Computed values

NiCr$_2$SnO$_6$ [R3, #146] by PBEsol (remark: without LO-TO splitting) -> top zone-centre optical mode 596 cm^-1
Cu$_2$SbAsS$_8$ [C2, #5], cell parameters taken from Cu$_2$SbPS$_8$ by r²SCAN+D3(BJ) (remark: without LO-TO splitting) -> top zone-centre optical mode 465 cm^-1
NiCu$_2$Zn [P4/mmm, #123] by PBEsol (remark: without LO-TO splitting) -> top zone-centre optical mode 262 cm^-1
LiZnGe [F$\bar{4}$3m, #216] by SevenNet-l3i5 (machine-learned potential) (remark: without LO-TO splitting) -> top zone-centre optical mode 421 cm^-1
FeCd$_2$Ag [P4/mmm, #123], +3% biaxial strain in (001), no Poisson relaxation by r²SCAN (remark: without LO-TO splitting) -> top zone-centre optical mode 167 cm^-1
Ru$_2$GeO [R3m, #160] by MACE-MPA-0 (machine-learned potential) (remark: without LO-TO splitting) -> top zone-centre optical mode 276 cm^-1
RbLiWO$_4$ [I$\bar{4}$, #82] by PET-OMAD-S (machine-learned potential) (remark: without LO-TO splitting) -> top zone-centre optical mode 939 cm^-1
ordered In$_{0.4}$Al$_{0.6}$P$_{0.6}$Sb$_{0.4}$ [R3m, #160], cell parameters taken from Ga$_2$Al$_3$P$_3$Sb$_2$ by PBEsol (remark: without LO-TO splitting) -> top zone-centre optical mode 452 cm^-1
ordered Hf$_{0.5}$Ti$_{0.5}$Al [P4/mmm, #123] by PET-MAD-S 1.6 (machine-learned potential) (remark: without LO-TO splitting) -> top zone-centre optical mode 313 cm^-1
Mo$_3$S$_3$Se$_2$Te [Cm, #8], +1.5% biaxial strain in (001), no Poisson relaxation by r²SCAN+D3(BJ) (remark: without LO-TO splitting) -> top zone-centre optical mode 420 cm^-1
As2O3 [P31c], at 5 GPa by r²SCAN (remark: without LO-TO splitting) -> top zone-centre optical mode 766 cm^-1 [measured: As2O3 (P21/c) at ambient pressure: highest zone-centre phonon 814 cm⁻¹ (Raman)]
alpha-Ti [P6$_3$/mmc, #194], applied [11$\bar{2}$0]–[1$\bar{1}$00] shear of +1.5% by GFN1-xTB (tight binding) (remark: without LO-TO splitting) -> top zone-centre optical mode 303 cm^-1
RhLi2CsCl6 [R-3, #148] by PBEsol (remark: without LO-TO splitting) -> top zone-centre optical mode 348 cm^-1
K$_3$ClBr$_2$ [P$\bar{3}$m1, #164], under an applied pressure of 1 GPa by r²SCAN+D4 (remark: without LO-TO splitting) -> top zone-centre optical mode 182 cm^-1
ScIrCo4 [F-43m] by SevenNet-l3i5 (machine-learned potential) (remark: without LO-TO splitting) -> top zone-centre optical mode 374 cm^-1
LaYBi$_2$ [R$\bar{3}$m, #166], +1% biaxial strain in (10$\bar{1}$0), no Poisson relaxation by r²SCAN (remark: without LO-TO splitting) -> top zone-centre optical mode 155 cm^-1
Cs$_2$SnCl$_2$I$_2$ [I4/mmm, #139] by PBEsol (remark: without LO-TO splitting) -> top zone-centre optical mode 112 cm^-1
CdBe6S7 [R3m] by SevenNet-0 (machine-learned potential) (remark: without LO-TO splitting) -> top zone-centre optical mode 623 cm^-1
Ag$_3$SbO$_4$ [P$\bar{4}$3n, #218] by PBEsol (remark: without LO-TO splitting) -> top zone-centre optical mode 618 cm^-1
ordered AlAs$_{0.8}$Sb$_{0.2}$ [Imm2, #44] by r²SCAN (remark: without LO-TO splitting) -> top zone-centre optical mode 368 cm^-1
Sr$_3$VBiO$_8$ [R3m, #160] by PBEsol (remark: without LO-TO splitting) -> top zone-centre optical mode 838 cm^-1
ordered Ba$_{0.5}$Ca$_{0.5}$AgAs [P$\bar{3}$m1, #164], (11$\bar{2}$0) biaxial strain, ε = -2% by r²SCAN (remark: without LO-TO splitting) -> top zone-centre optical mode 208 cm^-1
Ga$_2$AlP$_3$ [P6$_3$mc, #186] by PBEsol (remark: without LO-TO splitting) -> top zone-centre optical mode 460 cm^-1
Li$_2$ZnSnS$_4$ [I$\bar{4}$2m, #121] by PBEsol (remark: without LO-TO splitting) -> top zone-centre optical mode 388 cm^-1
TiFeNiAl [F$\bar{4}$3m, #216], +4.5% biaxial strain in (001), no Poisson relaxation by r²SCAN (remark: doubtful; without LO-TO splitting) -> top zone-centre optical mode 318 cm^-1
PtZn$_2$Cu$_4$ [I4/mmm, #139] by MACE-MPA-0 (machine-learned potential) (remark: without LO-TO splitting) -> top zone-centre optical mode 250 cm^-1
SrLaPd$_2$P$_2$ [P$\bar{3}$m1, #164] by r²SCAN (remark: without LO-TO splitting) -> top zone-centre optical mode 284 cm^-1
ordered Hg$_{0.5}$Zn$_{0.5}$PbBi$_2$ [I$\bar{4}$, #82] by PBEsol (remark: without LO-TO splitting) -> top zone-centre optical mode 161 cm^-1
NbCu [P4/mmm] by HSE06 (remark: without LO-TO splitting) -> top zone-centre optical mode 230 cm^-1
CuMg3Zn2 [Amm2] by r²SCAN (remark: without LO-TO splitting) -> top zone-centre optical mode 306 cm^-1
NaInAs$_2$O$_7$ [C2, #5] by SevenNet-l3i5 (machine-learned potential) (remark: without LO-TO splitting) -> top zone-centre optical mode 852 cm^-1
HfTiZnGa [I$\bar{4}$m2, #119] by PET-OMAD-S (machine-learned potential) (remark: without LO-TO splitting) -> top zone-centre optical mode 239 cm^-1